Simulation summary

When monoclinic Bi4 I2 O5 [P21] is calculated with hybrid DFT (HSE06), the computed band gap is 3.2 eV. As measured, Bi4 I2 O5 (P21) has an optical gap of 2.18 eV (monoclinic, previously reported value).
We ran hybrid DFT (HSE06) on KNa2O(OH) [I4mm] and found that its computed band gap is 3.8 eV.
When orthorhombic Ba1 N1 Ni1 [Pnma] is calculated with hybrid DFT (HSE06), the computed band gap is 0.5 eV.
We ran DFT (r2SCAN) on monoclinic Am1 Ga4 La3 O12 [Pm] and found that its computed band gap is 0.7 eV.
We ran r2SCAN+rVV10 on Ba3GeCl2 [Immm] and found that its computed band gap is 0.0 eV.
When cubic As1 Ba1 Cu1 [P213] is calculated with hybrid DFT (HSE06), the computed band gap is 1.4 eV.
When monoclinic Ba1 Ga1 O5 U1 [C2/c] is calculated with hybrid DFT (HSE06), the computed band gap is 3.9 eV.
We ran DFT (r2SCAN) on Ti8ZnBi2 [C2/m] and found that its computed band gap is 0.0 eV.
When tetragonal Co1 Ni1 Sc1 Si2 [I-4m2] is calculated with hybrid DFT (HSE06), the computed band gap is 0.0 eV.
When tetragonal Np1 O12 Ta4 [I4/mmm] is calculated with hybrid DFT (HSE06), the computed band gap is 3.6 eV.
When CsAgLaBr5 [C2/c] is calculated with hybrid DFT (HSE06), the computed band gap is 4.3 eV.
We ran hybrid DFT (HSE06) on Pu(HPO3)2 [P-3m1] and found that its computed band gap is 3.5 eV.
We ran hybrid DFT (HSE06) on monoclinic ordered Cs1.5Li0.5PuS3 [C2/m] and found that its computed band gap is 1.7 eV.
We ran hybrid DFT (HSE06) on monoclinic C5H10N2O [Cc] and found that its computed band gap is 5.5 eV.
We ran GW (G0W0 from r2SCAN) on beta-Zr2N2S and found that its computed band gap is 1.5 eV. Measurements on Zr2N2S (P63/mmc) find an optical gap of 2.9 eV (film, nanostructure, 99 nm, ellipsometry).
When orthorhombic ordered Rb2PtAs0.5P0.5 [Amm2] is calculated with hybrid DFT (HSE06), the computed band gap is 0.0 eV.
We ran hybrid DFT (HSE06) on orthorhombic Ba1 Ca2 Se4 Zn1 [Cmcm] and found that its computed band gap is 2.6 eV.
When HgGa2Se2S2 [C2] is calculated with hybrid DFT (HSE06), the computed band gap is 2.2 eV.
We ran DFT (r2SCAN) on hexagonal Mg2 Pd3 Sc3 [P63/mcm] and found that its computed band gap is 0.0 eV.
When tetragonal Mg1 N1 Ni1 [P4/mmm] is calculated with hybrid DFT (HSE06), the computed band gap is 0.0 eV.
When YBi2TaO8 [Cmmm] is calculated with hybrid DFT (HSE06), the computed band gap is 0.0 eV.
We ran hybrid DFT (HSE06) on C6H24Ba2N2NiO24 [P-1] and found that its computed band gap is 4.9 eV.
When rhombohedral Li12 N6 U1 [R-3] is calculated with DFT (r2SCAN), the computed band gap is 1.7 eV.
When Ga2Te3 [C2/m] is calculated with r2SCAN+rVV10, the computed band gap is 0.4 eV. Measurements on Ga2Te3 (F-43m) find a band gap of 1.1 eV (298 K).